Calculated properties

compound  symmetry  system  method  remark  result  experiment
Sr2PtNi3  R-3m  -  r²SCAN  -  volume 17.5 Å3/atom  -
LuLaN₂  #166  -  r²SCAN  -  computed band gap E_g 0.40 eV  -
ordered In₀.₂₅Ga₀.₇₅As₀.₇₅P₀.₂₅  #6  -  HSE  -  computed direct band gap 1.245 eV  -
CaAg₂Se₄  #88  -  TM  doubtful: the average over energy may be far from the value at the Fermi level itself, and can even change the other way  electronic density of states near the Fermi level (within about 0.4 eV) 0.324 states/eV per atom  -
KGaSnS4  I-4  +0.75% biaxial strain in the (001) plane  r²SCAN  -  minimum optical phonon frequency ω_min at the Γ point (imaginary modes negative) 73.11 cm^-1; average high-frequency dielectric constant 4.403; mean long-wavelength refractive index 2.098; linear birefringence (e-ray index minus o-ray index) -0.060  -
ordered In₀.₄Ga₀.₂Al₀.₄As  #119  -  PET-OMAD-S (machine-learned potential)  without LO-TO splitting  highest Γ-point phonon frequency 361 cm^-1  -
Sr₃Ca₃GeO₈  #12  -  vdW-DF  doubtful  harmonic mean of the directional hole effective masses 1.183 m_0  -
hexagonal La2O3  P-3m1  +2.4% biaxial strain in the (10-10) plane  r²SCAN  without LO-TO splitting  highest Γ-point phonon frequency 437 cm^-1  unstrained La2O3 (P-3m1): highest zone-centre phonon = 408 cm⁻¹ (single crystal, Raman spectroscopy)
Na₂SnF₆  #162  -  PET-MAD-S 1.6 (machine-learned potential)  -  volume 13.4 Å3/atom  -
ordered In₀.₅Ga₀.₅P₀.₅Sb₀.₅  #9  -  BEEF-vdW  -  formation energy per atom -0.19 eV atom⁻¹  -
Ca₃S₂BrCl  #8  -  GGA-PBEsol  -  effective mass of electrons 0.60 m_0  -
Hf₂Ga  #139  -  HSE  -  computed band gap E_g 0.00 eV  Hf2Ga (C16 (Al2Cu type), I4/mcm): band gap = 0 eV (a metal, no gap)
CoNi3F4Br4  Cm  -  HSE  not the ground state  net spin moment 0.75 μB per atom  -
Pb₃CdS₂Se₂  #160  +2.4% shear strain between [11-20] and [1-100]  DD-r2SCANH  -  computed band gap E_g 1.08 eV  -
ilmenite-type ZnGeO3  R-3  +3% biaxial strain in the (11-20) plane, other dimensions held  r²SCAN  -  static ε_r 19.5  -
KLiCdS2  I-4m2  -  B1WC  -  computed band gap E_g 2.89 eV  -